- Li2GeF6 in P-31m: RS-DDH calculated Eg 11.78 eV
- Cu2FeI4 in #121: HSE06 volume 33.0 Å³ per atom
- Sr6Te4SSe in #12: GGA-PBEsol average ε∞ 5.917, zero-frequency electronic refractive index (directional average) 2.433
- Co2LiSn in Fm-3m: r2SCAN+rVV10 formation energy 0.12 eV/atom
- MgSiO3 in R32: PET-OMAD-S (machine-learned potential) C44 126.5 GPa, ν (Hill average) 0.253, polycrystalline P-wave velocity 9.898 km/s, polycrystalline transverse sound velocity 5.693 km/s, ΘD (elastic) 913.8 K; vs expt.: MgSiO3 (Pbca): Debye temperature 732 K (single crystal, from elastic constants, mean sound speed from measured single-crystal elastic constants); MgSiO3 (bridgmanite, Pnma): transverse speed of sound 6.69 km/s; MgSiO3 (enstatite, Pbca): Poisson's ratio 0.22; MgSiO3 (perovskite, Pnma): longitudinal speed of sound 10.88 km/s (298 K)
- KNaLi2Be4SbP3 in #8: r²SCAN (remark: doubtful) static relative permittivity 11.9
- Bi3S3O2 in #139, +1.6% (001) biaxial strain: HSE06+D3(BJ) volume 20.2 Å³ per atom; vs expt.: unstrained Bi3S3O2 (I4/mmm): volume 20.31 Å³/atom (diffraction)
- Zn2HgO3 in #166: GGA-PBEsol (remark: doubtful) directionally averaged hole effective mass (harmonic mean) 1.044 m_e
- CdAsP in #24: r²SCAN directionally averaged lattice thermal conductivity κL at 300 K 4.334 W m⁻¹ K⁻¹, orientation-averaged phonon thermal conductivity at 300 K for isotopically pure material 4.377 W m⁻¹ K⁻¹
- K2ScCl5 in #123: SCAN+rVV10 (remark: doubtful) directionally averaged hole effective mass (harmonic mean) 1.372 m_e
- Ba3SrLi3AgAs4 in Cm: r²SCAN volume 26.6 Å³ per atom
- Zr4CoPd in #123: rev-vdW-DF2 (remark: doubtful: it includes the strain energy of another functional's geometry) formation energy -0.35 eV/atom